Computed values

crystal  symmetry  system  functional  remark  result  lab value
ScInGaCoO6  R3, no. 146  -  PET-OMat-S (machine-learned potential)  without LO-TO splitting  highest optical phonon frequency at Γ 633 cm⁻¹  -
TiNiZn5  P4/mmm, no. 123  (001) in-plane biaxial strain of +2.4%  PBEsol  -  calculated bandgap 0.0 eV  -
Co3Al2  P4/mmm, no. 123  -  r2SCAN  -  DOS near EF (about ±0.2 eV) 0.497 states/eV per atom; maximum atom-resolved spin moment 2.099 μ_B  -
Pd2B  Pnnm, no. 58  (001) in-plane biaxial strain of +0.75%  PBEsol  -  atomic volume 13 Å³ per atom  unstrained Pd2B (Pnnm): volume 12.47 Å³/atom (diffraction)
ordered Rb0.5Li0.5AgTe  P-3m1, no. 164  -  HSE06  -  atomic volume 28 Å³ per atom  -
Mn2Fe3Ni2  I4mm, no. 107  (110) in-plane biaxial strain of -1%  MEAM (force field)  -  total energy per atom referenced to zero strain 1.034 meV/atom; average in-plane normal stress (+ tensile, − compressive) -1.460 GPa  -
ordered TaSe0.75S1.25  R3m, no. 160  -  rev-vdW-DF2  doubtful: it includes the strain energy of another functional's geometry  configurational energy relative to the ordered Cm structure containing 58% unlike pairs 2.356 meV/atom  -
UCu2P2  P-3m1, no. 164  (10-10) in-plane biaxial strain of +2.25%  HSE06  -  calculated bandgap 0.0 eV  -
CoNiAl12  P-1  -  HSE06  -  calculated bandgap 0.0 eV  -
Hf2VSe4Te2  Cm, no. 8  -  rev-vdW-DF2  -  formation energy per atom -0.9 eV/atom  -
MnIrCoSn  F-43m, no. 216  -  HSE06  -  DOS near EF (about ±0.2 eV) 0.246 states/eV per atom; spin polarization around the Fermi energy 25.44 %; maximum atom-resolved spin moment 3.932 μ_B  -
NpF4  I41/amd  -  sX-LDA  -  net magnetization 0.6 Bohr magnetons per atom  -
NiO  Fm-3m, no. 225  -  rev-vdW-DF2+SOC  doubtful  net magnetization 0.7 Bohr magnetons per atom  -
CuAu-ordered CuInS2  P-4m2, no. 115  -  r2SCAN  -  me* 0.08 m_e  CuInS2 (I-42d): electron mass 0.16 m_e
TiNb4  C2/m, no. 12  -  r2SCAN+SOC  -  calculated bandgap 0.0 eV  -
LuSbO3  R3m  -  PBEsol+D3(BJ)  -  directional harmonic mean hole mass ⟨1/mh*⟩⁻¹ 2.117 m_e; shear modulus (VRH average) 29.79 GPa; Young's modulus (Voigt–Reuss–Hill average) 79.59 GPa; highest phonon frequency at q = 0 for the cell used in the calculation 718.8 cm⁻¹; Poisson's ratio from the Hill-averaged bulk and shear moduli 0.336; longitudinal wave velocity of the polycrystalline aggregate 4.109 km/s  -